B2 VRu (Pm3̄m) by HSE12s => theoretical band gap 0.0 eV [experiment: band gap 0 eV (CsCl type, a metal, no gap)]
ZrSnSe₄ (P2/c), sheet, layer count 1 by HSE06+D3 => theoretical band gap 1.2 eV
RbLiO (Pnma), (110) surface, film thickness 9.2 Å by WC => theoretical band gap 1.4 eV
Ba3Bi2S8 (P-3m1) by PBEsol+D3(BJ) (remark: doubtful: the gap is so narrow that the bands may be crossed or inverted) => theoretical band gap 0.0 eV
RhAuCuZn (F4̄3m), (110) surface, film thickness 10.6 Å by r²SCAN+D3(BJ)+SOC => theoretical band gap 0.0 eV
Ba₂AuO₂I (R3̄m), (112̄0) surface, film thickness 10.8 Å by HSE06 => theoretical band gap 3.1 eV
ordered PtSe₁.₅Te₀.₅ (P2₁/m), sheet, N = 3 layers by r2SCAN => theoretical band gap 0.0 eV
YIr3B2 (P6/mmm) by r2SCAN => theoretical band gap 0.0 eV
LaY₃Hf₃ZrO₁₄ (R3̄m) by HSE06 => theoretical band gap 5.1 eV
ScAgF₄ (P2₁/c) by HISS => theoretical band gap 5.2 eV
UMoC₂ (Pnma), (001) surface, film thickness 16.5 Å by HSE06 => theoretical band gap 0.0 eV
Ca2MgAu (P4/mmm), (110) surface, 7.6 Å film by sX-LDA => theoretical band gap 0.0 eV
ScZr₃Ru₄ (R3̄m), (101̄0) surface, film thickness 3.9 Å by r2SCAN => theoretical band gap 0.0 eV
UAu₂Al₂ (Cmme) by PBEsol+SOC (remark: not the ground state) => theoretical band gap 0.0 eV
La₂Ir₂Al₂Ga (C2/m) by r²SCAN+SOC => theoretical band gap 0.0 eV
Au₃Ag₇ (C2/m), (100) surface, film thickness 7.9 Å by r2SCAN => theoretical band gap 0.0 eV
Li2TlAsS4 (I-42m), (100) surface, 9.9 Å film by HSE12+SOC => theoretical band gap 3.1 eV
BaAuSn₃ (I4mm), (100) surface, film thickness 10.0 Å by optB86b-vdW => theoretical band gap 0.0 eV
WSSe (Pmma), sheet, 1 layer by HSE12s => theoretical band gap 2.0 eV [experiment: WSSe (P3m1): optical gap 1.89 eV (film, 1 layer, 4 K, reflectance contrast and photoluminescence)]
Ta₂Mo₅ (R3̄m) by PBEsol => theoretical band gap 0.0 eV
V3Mo3Sb2 (R32), (10-10) surface, 4.1 Å film by HSE06 => theoretical band gap 0.0 eV
ordered In₀.₅Ga₀.₅Cl₃, sheet by BLYP+D3 => theoretical band gap 3.3 eV
CsPbInBr₆ (P312) by WC => theoretical band gap 2.6 eV
Ir₂CoZn, (110) film, ca. 8 Å thick, outermost cobalt exchanged for iron by HSE06 => theoretical band gap 0.0 eV